Computed values

In experiments on GaAl3N4 (alloy, P63mc), the band gap is 5.2 eV (film, doped, 295 K, photoluminescence). HSE06 predicts that GaAl3N4 [Amm2] (+2% uniaxial strain along [100], other dimensions held) has a computed band gap of 4.46 eV.
optB88-vdW gives Mg2HgZnTe4 [P-4m2] a hole mass (harmonic mean over directions) of 0.271 m_e.
r2SCAN+SOC predicts that Ga3InP2Sb2 [Pm, No. 6] has a computed band gap of 0.00 eV.
optB88-vdW gives Ti3Ta5C4 [Cm, No. 8] (remark: doubtful: it includes the strain energy of another functional's geometry) a formation energy of -0.66 eV per atom.
PBEsol predicts that SbAlF6 [R-3] has a computed band gap of 4.63 eV.
HSE06 predicts that Pb5SrSe6 [C2/m, No. 12] has a density of 7.444 g/cm³, a mean distance to the nearest neighbour of 3.092 Å, a lattice constant a of 7.584 Å, a lattice constant b of 13.14 Å, a lattice constant c of 7.586 Å and a β of the conventional cell of 109.5 °.
Experiment gives unstrained FeS2 (Pa-3) a thermal conductivity of 47.8 W/(m K) (single crystal, 295 K). PET-OMat-S (machine-learned potential) predicts that orthorhombic iron disulfide (+0.75% biaxial strain in the (001) plane) has a mean lattice thermal conductivity at 300 K of 53.64 W/(m K) and a mean lattice thermal conductivity at 300 K with a single isotope of each element of 57.95 W/(m K).
PET-OMat-S (machine-learned potential) gives BeCN2 [I-42d, No. 122] (at 6 GPa) a mean lattice thermal conductivity at 300 K of 24.25 W/(m K), a lattice thermal conductivity across the c axis at 300 K of 19.95 W/(m K), a lattice thermal conductivity along the c axis at 300 K of 32.84 W/(m K) and a mean lattice thermal conductivity at 300 K with a single isotope of each element of 24.29 W/(m K).
When unstrained CdSe (P63mc) is measured, the volume is 28.05 Å³/atom (diffraction). Stillinger-Weber (force field) predicts that zinc blende cadmium selenide [F-43m, No. 216] (-1.6% uniaxial strain along [111]) has a volume of 27.4 Å³ per atom.
LDA gives delafossite CoPdO2 (+0.8% biaxial strain in the (10-10) plane) a density of states within about 0.2 eV of the Fermi level of 0.215 states/eV per atom and a mean Fermi velocity of 4.150 10⁵ m/s.
PBEsol gives Cu2NiSc3 [P4/mmm, No. 123] (on the lattice of Sc3NiZn2) a computed band gap of 0.00 eV.
In the lab, unstrained SiC (β (3C), F-43m) shows a thermal conductivity of 490 W/(m K) (single crystal, 300 K). PET-OMat-S (machine-learned potential) gives zinc blende silicon carbide (+1.5% biaxial strain in the (111) plane) a mean lattice thermal conductivity at 300 K of 354.9 W/(m K), a lattice thermal conductivity across the c axis at 300 K of 344.1 W/(m K), a lattice thermal conductivity along the c axis at 300 K of 376.5 W/(m K) and a mean lattice thermal conductivity at 300 K with a single isotope of each element of 404.1 W/(m K).
rVV10 gives Pt2V2S6TeSe [Cm, No. 8] a magnetic moment of 0.16 μB per atom.
PBEsol predicts that Hf2B3C [Imm2, No. 44] has a bulk modulus of 267 GPa.
PBEsol gives SrSiN2 [I-42d, No. 122] a highest zone-centre vibration of the computed cell of 913.6 cm⁻¹.
HSE06+D3(BJ) gives PtHf3Se8 [P-3m1, No. 164] a volume of 22.8 Å³ per atom.
In experiments on LaN (rock salt, Fm-3m), the formation enthalpy is -302 kJ/mol. AM05 predicts that LaN [P63/mmc] has a formation energy of -1.25 eV per atom.
Stillinger-Weber (force field) gives Hg7Se6Te [R3m, No. 160] a bulk modulus of 49 GPa.
PBEsol gives MgCdSSe [P3m1] (at 6 GPa) a hole mass (harmonic mean over directions) of 0.522 m_e.
PBEsol gives AlCo2Si2 [P-3m1, No. 164] (remark: without LO-TO splitting) a highest zone-center phonon of 441 cm⁻¹.
PET-MAD-S 1.6 (machine-learned potential) gives cubic CdO2 [Pa-3] a volume of 12.5 Å³ per atom.
HSE06 gives In2Ni3Se2 shandite (at 16 GPa) a volume of 14.9 Å³ per atom.
HSE06 gives Be3ZnSe4 [P-43m] (at 8 GPa) a computed smallest direct gap of 3.400 eV.
rVV10 gives LaSiAl [P63/mmc] a volume of 23.3 Å³ per atom.
PBEsol gives IrRhAgGa [F-43m] a bulk modulus of 218 GPa.
HSE06 gives V2RbCsN4 [F-43m, No. 216] a highest zone-centre vibration of the computed cell of 1094 cm⁻¹.
PET-OMat-S (machine-learned potential) gives Co4FeGe3 [P4/mmm, No. 123] a volume of 12.3 Å³ per atom.
PET-OMat-S (machine-learned potential) gives SnInCu [P4/nmm, No. 129] an elastic Debye temperature of 192.5 K.
PBEsol gives BiPb2Cd2As3 [C2, No. 5] a density of states within about 0.2 eV of the Fermi level of 0.117 states/eV per atom, a shear modulus (Hill average) of 14.51 GPa, a Young's modulus (Hill average) of 38.73 GPa, a Poisson's ratio (Hill average) of 0.334, a longitudinal speed of sound in a polycrystal of 2.924 km/s and a transverse speed of sound in a polycrystal of 1.459 km/s.
MACE-MPA-0+D3(BJ) (machine-learned potential) gives Ce2PdZnO6 [R-3] (remark: doubtful: the cell is unstable against strain in DFT) an elastic constant C11 of 129.3 GPa, an elastic constant C12 of 171.6 GPa, an elastic constant C13 of 25.75 GPa, an elastic constant C33 of 92.44 GPa and an elastic constant C44 of 2.70 GPa.
Experiment gives MgTe (P63mc) a volume of 33.00 Å³/atom (diffraction). SevenNet-0 (machine-learned potential) predicts that rock salt magnesium telluride has a volume of 26.7 Å³ per atom.
PBEsol gives CuLa2LiO2S2 [P-4m2, No. 115] a computed band gap of 2.03 eV.